r²SCAN+rVV10 gives Ga2Mg2Se4S (space group P-3m1) a slope of Eg versus pressure of 59.7 meV/GPa, a calculated band gap volume deformation potential of -2.30 eV, a calculated slope of the minimum direct gap vs. ln(V/V0) of -2.30 eV and a bulk modulus (K) of 38.6 GPa.
r²SCAN+rVV10 gives Be2Br3Cl (space group Cm) a slope of Eg versus pressure of -257 meV/GPa, a calculated band gap volume deformation potential of 2.67 eV, a calculated slope of the minimum direct gap vs. ln(V/V0) of 3.00 eV and a bulk modulus (K) of 10.4 GPa.
DFT-r2SCAN gives schafarzikite-type MgSb2O4 a slope of Eg versus pressure of -65.9 meV/GPa, a calculated band gap volume deformation potential of 3.75 eV, a calculated slope of the minimum direct gap vs. ln(V/V0) of 3.71 eV and a bulk modulus (K) of 56.8 GPa.
DFT-r2SCAN predicts that the rubidium thulium oxide RbTmO2 (space group R-3m) (remark: 4f levels left out) has a slope of Eg versus pressure of 10.9 meV/GPa, a calculated band gap volume deformation potential of -1.03 eV and a bulk modulus (K) of 94.0 GPa.
r²SCAN+U gives MoP3O9 (space group Cc) a slope of Eg versus pressure of 31.7 meV/GPa, a calculated band gap volume deformation potential of -1.57 eV, a volume dependence of the magnetic moment, ∂ln m/∂ln V of -0.01 and a bulk modulus (K) of 49.5 GPa.
r²SCAN+rVV10 gives C5H6N2 (space group P2_12_12_1) a slope of Eg versus pressure of -97.0 meV/GPa, a calculated band gap volume deformation potential of 1.22 eV, a calculated slope of the minimum direct gap vs. ln(V/V0) of 1.20 eV and a bulk modulus (K) of 12.6 GPa.
DFT-r2SCAN gives 2H-NbLiS2 (space group P6_3/mmc) a slope of Eg versus pressure of 1.1 meV/GPa, a calculated band gap volume deformation potential of -0.09 eV and a bulk modulus (K) of 84.5 GPa.
DFT-r2SCAN predicts that the rhodium vanadium oxide RhV3O9 (space group C2/c) has a slope of Eg versus pressure of -43.3 meV/GPa, a calculated band gap volume deformation potential of 1.88 eV, a calculated slope of the minimum direct gap vs. ln(V/V0) of 1.55 eV and a bulk modulus (K) of 43.4 GPa.
DFT-r2SCAN gives the aluminum nitride AlN (space group R3m) a slope of Eg versus pressure of 6.3 meV/GPa, a calculated band gap volume deformation potential of -1.32 eV, a calculated slope of the minimum direct gap vs. ln(V/V0) of -9.20 eV and a bulk modulus (K) of 211 GPa. As measured, AlN (wurtzite, P63mc) has a pressure slope of the gap of 49 meV/GPa and a bulk modulus of 208 GPa.
DFT-r2SCAN predicts that GdNbO4 (space group P2/c) has a slope of Eg versus pressure of 5.9 meV/GPa, a calculated band gap volume deformation potential of -0.93 eV, a calculated slope of the minimum direct gap vs. ln(V/V0) of -1.39 eV, a volume dependence of the magnetic moment, ∂ln m/∂ln V of 0.02 and a bulk modulus (K) of 157 GPa. As measured, GdNbO4 (C2/c) has a bulk modulus of 164 GPa (powder, high-pressure X-ray diffraction).
r²SCAN+rVV10 gives the barium magnesium indium arsenide Ba2MgIn2As4 (space group C2/m) a slope of Eg versus pressure of -8.0 meV/GPa, a calculated band gap volume deformation potential of 0.36 eV, a calculated slope of the minimum direct gap vs. ln(V/V0) of -1.22 eV and a bulk modulus (K) of 45.0 GPa.
DFT-r2SCAN gives NaTiO(AsO4) (space group P21/c) a slope of Eg versus pressure of -9.0 meV/GPa, a calculated band gap volume deformation potential of 0.73 eV and a bulk modulus (K) of 81.7 GPa.
r²SCAN+rVV10 gives the potassium strontium thorium sulfide K2SrThS4 (space group P2/m) a slope of Eg versus pressure of -40.2 meV/GPa, a calculated band gap volume deformation potential of 1.61 eV, a calculated slope of the minimum direct gap vs. ln(V/V0) of 1.71 eV and a bulk modulus (K) of 40.1 GPa.
r²SCAN+rVV10 predicts that K2ReI6 (space group P21/c) has a slope of Eg versus pressure of -154 meV/GPa, a calculated band gap volume deformation potential of 2.19 eV, a calculated slope of the minimum direct gap vs. ln(V/V0) of 1.58 eV, a volume dependence of the magnetic moment, ∂ln m/∂ln V of 0.14 and a bulk modulus (K) of 14.2 GPa.
r²SCAN+rVV10 predicts that MnP2S6 (space group C2) has a slope of Eg versus pressure of 46.2 meV/GPa, a calculated band gap volume deformation potential of -1.07 eV, a calculated slope of the minimum direct gap vs. ln(V/V0) of -0.86 eV, a volume dependence of the magnetic moment, ∂ln m/∂ln V of 0.40 and a bulk modulus (K) of 23.1 GPa.
r²SCAN+rVV10 gives C7H7N2O8Pr (space group P-1) (remark: 4f levels left out) a slope of Eg versus pressure of 31.6 meV/GPa, a calculated band gap volume deformation potential of -0.81 eV, a calculated slope of the minimum direct gap vs. ln(V/V0) of -0.80 eV and a bulk modulus (K) of 25.7 GPa.
r²SCAN+U predicts that MnP2O7 (space group P6_3/m) has a slope of Eg versus pressure of 40.8 meV/GPa, a calculated band gap volume deformation potential of -2.94 eV, a calculated slope of the minimum direct gap vs. ln(V/V0) of -3.63 eV, a volume dependence of the magnetic moment, ∂ln m/∂ln V of 0.15 and a bulk modulus (K) of 71.9 GPa.
r²SCAN+rVV10 predicts that C14H26CdN2O12 (space group P-1) has a slope of Eg versus pressure of -1.1 meV/GPa, a calculated band gap volume deformation potential of 0.02 eV and a bulk modulus (K) of 14.4 GPa.
r²SCAN+rVV10 gives C12H16O2 (space group P-1) a slope of Eg versus pressure of -14.2 meV/GPa, a calculated band gap volume deformation potential of 0.16 eV, a calculated slope of the minimum direct gap vs. ln(V/V0) of 0.00 eV and a bulk modulus (K) of 11.4 GPa.
DFT-r2SCAN gives SrCd2P2 (space group P-3m1) a slope of Eg versus pressure of 62.2 meV/GPa, a calculated band gap volume deformation potential of -3.67 eV, a calculated slope of the minimum direct gap vs. ln(V/V0) of -3.67 eV and a bulk modulus (K) of 59.0 GPa.
DFT-r2SCAN predicts that the zinc indium gallium sulfide ZnInGaS4 (space group I-4) has a slope of Eg versus pressure of 60.2 meV/GPa, a calculated band gap volume deformation potential of -2.67 eV, a calculated slope of the minimum direct gap vs. ln(V/V0) of -2.67 eV and a bulk modulus (K) of 44.4 GPa.
r²SCAN+rVV10 predicts that CuH3IO6·H2O (space group P2_12_12_1) has a slope of Eg versus pressure of -35.4 meV/GPa, a calculated band gap volume deformation potential of 1.56 eV, a calculated slope of the minimum direct gap vs. ln(V/V0) of 1.42 eV, a volume dependence of the magnetic moment, ∂ln m/∂ln V of -0.01 and a bulk modulus (K) of 43.9 GPa.
DFT-r2SCAN predicts that K2Cs2TeO5 (space group P4_2/mnm) has a slope of Eg versus pressure of 87.3 meV/GPa, a calculated band gap volume deformation potential of -3.45 eV, a calculated slope of the minimum direct gap vs. ln(V/V0) of -3.49 eV and a bulk modulus (K) of 39.5 GPa.
DFT-r2SCAN predicts that the zinc titanium oxide Zn2TiO4 (space group Fd-3m) has a slope of Eg versus pressure of 9.2 meV/GPa, a calculated band gap volume deformation potential of -1.70 eV, a calculated slope of the minimum direct gap vs. ln(V/V0) of -0.97 eV and a bulk modulus (K) of 185 GPa. Experiment gives Zn2TiO4 (alloy, Fd-3m) a bulk modulus of 162 GPa (synchrotron XRD in a diamond-anvil cell).